Simulation summary

With GFN1-xTB (tight binding), we obtain for B3N2As in R32 (remark: doubtful: it relaxed to a cell whose proportions differ from the given one's by over 8%) a bulk modulus of 75 GPa.

With HSE06+D3(BJ), we obtain for Sb_S (site 3 of 4) in TiSn3S8 in P-3m1, trigonal (1 out of 24) (remark: doubtful) a net spin moment of the cell of 0.000 μB and a largest spin moment on one atom of 0.000 μB.

With DFT-r2SCAN, we obtain for SrYCuSeTe2 in Cmcm, orthorhombic an onset of strong absorption (10 per μm) of 2.546 eV, a reflectance at 589 nm of 29.17 %, a refractive index at 589 nm of 3.329, an extinction coefficient at 589 nm of 0.246, a refractive index at 193 nm of 2.027 and an extinction coefficient at 193 nm of 2.095.

With DFT-r2SCAN, we obtain for BaPt2InSn in P-1, triclinic a density of states within about 0.4 eV of the Fermi level of 0.522 states/eV per atom.

Calculations on Co substituting for Ru in La4RuZn2 in C2/m (1 in 4) with DFT-PBEsol yield a density of states within about 0.4 eV of the Fermi level of 0.914 states/eV per atom.

Calculations on the (11-20) surface of Al4PAs3 in P3m1 (6.0 Å film) with HISS (remark: doubtful: it includes the strain energy of another functional's geometry) yield a surface energy of 0.90 J/m².

Calculations on Al_Si (site 2 of 8) in SnGe2Si4 in C2, monoclinic (1 out of 16) with DFT-PBEsol yield a substitution energy of 0.35 eV.

Calculations on Ta_W^{0} in Ta5W2 in R-3m, rhombohedral (supercell of 28 atoms, under tungsten-rich conditions) with DFT-r2SCAN yield a defect formation energy of 0.37 eV.

Calculations on FeGe in Pm-3m with DFT-r2SCAN (remark: doubtful) yield a bulk modulus of 209 GPa. Measurements on FeGe (cubic B20, P213) find a bulk modulus of 135 GPa (230 K, high-pressure synchrotron powder diffraction).

Calculations on a BaAuGe(11-20) slab in P-6m2, hexagonal (d_slab = 6.7 Å) with DFT-HSE06 yield a work function of 3.01 eV.

With DFT-r2SCAN, we obtain for Sb2CrS6 in C2/m, monoclinic a density of states within about 0.2 eV of the Fermi level of 0.314 states/eV per atom, a spin polarisation near the Fermi level of -24.34 % and a largest spin moment on one atom of 2.761 μB.

With DFT-PBEsol, we obtain for N_i^{0} in YCo3 in C2/m, monoclinic (supercell of 36 atoms, under yttrium-rich conditions) a defect formation energy of -0.34 eV.